{"compound": "Ca₃Ni₂Zn₄", "space_group": "C2/m", "method": "r²SCAN", "volume per atom [A^3/atom]": 19.8}
{"compound": "LaY₂Ge₄", "space_group": "Immm", "method": "r²SCAN", "volume per atom [A^3/atom]": 23.2}
{"compound": "Li₂PbNpSe₄", "space_group": "P2/m", "method": "r²SCAN", "volume per atom [A^3/atom]": 24.8}
{"compound": "TaCoIrZn", "space_group": "F4̄3m", "method": "r²SCAN", "volume per atom [A^3/atom]": 14.1}
{"compound": "MnPt₄CuGa₂", "space_group": "P4/mmm", "method": "r²SCAN", "volume per atom [A^3/atom]": 14.4}
{"compound": "La₃ZnSn₂", "space_group": "Pnma", "method": "r²SCAN", "volume per atom [A^3/atom]": 31.0}
{"compound": "Ti₂CTe", "space_group": "P6₃/mmc", "method": "r²SCAN", "volume per atom [A^3/atom]": 15.1}
{"compound": "CsK2Sb", "space_group": "Fm-3m", "method": "r2SCAN+rVV10", "volume per atom [A^3/atom]": 39.0}
{"compound": "C₆H₆N₂O₂S", "space_group": "P2₁/c", "method": "r2SCAN+rVV10", "volume per atom [A^3/atom]": 10.0, "experimental value": "volume 10.78 Å³/atom (293 K, diffraction)"}
{"compound": "Ba₂CaMg₃Sn₄", "space_group": "P4̄m2", "method": "r²SCAN", "volume per atom [A^3/atom]": 31.0}
{"compound": "InPSeS₃", "space_group": "P1", "method": "r2SCAN+rVV10", "volume per atom [A^3/atom]": 25.0}
{"compound": "Li6NiCo(CO3)2(PO4)2", "space_group": "Pm", "method": "r2SCAN+U", "volume per atom [A^3/atom]": 10.0}
{"compound": "Tl₃PrTm₂Se₆", "space_group": "C2/m", "method": "r2SCAN+rVV10", "volume per atom [A^3/atom]": 28.7}
{"compound": "ThZn₂", "space_group": "P6/mmm", "method": "r²SCAN", "volume per atom [A^3/atom]": 21.4, "experimental value": "volume 21.71 Å³/atom (diffraction)"}
{"compound": "ThNp₃S₄", "space_group": "Cmmm", "method": "r²SCAN", "volume per atom [A^3/atom]": 22.7}
{"compound": "NaSn₂VBr₈", "space_group": "P2/m", "method": "r2SCAN+U+rVV10", "volume per atom [A^3/atom]": 30.6}
{"compound": "Ba₆RhIr", "space_group": "C2/m", "method": "r2SCAN+rVV10", "volume per atom [A^3/atom]": 46.8}
{"compound": "Sr₂NiIr₃As₄", "space_group": "P4̄m2", "method": "r²SCAN", "volume per atom [A^3/atom]": 18.7}
{"compound": "Sr6Mn3FeO14", "space_group": "Amm2", "method": "r2SCAN+U", "volume per atom [A^3/atom]": 12.2}
{"compound": "Na₃Ca₂NpS₆", "space_group": "C2/m", "method": "r²SCAN", "volume per atom [A^3/atom]": 22.9}
{"compound": "CaLaNi₁₇", "space_group": "R3m", "method": "r²SCAN", "volume per atom [A^3/atom]": 12.6}
{"compound": "Cr₃SCl₇", "space_group": "P3m1", "method": "r2SCAN+U+rVV10", "volume per atom [A^3/atom]": 21.4}
{"compound": "Ti₅Nb₂Rh", "space_group": "Fmm2", "method": "r²SCAN", "volume per atom [A^3/atom]": 16.5}
{"compound": "CsRbAl₂I₈", "space_group": "R3̄", "method": "r2SCAN+rVV10", "volume per atom [A^3/atom]": 45.4}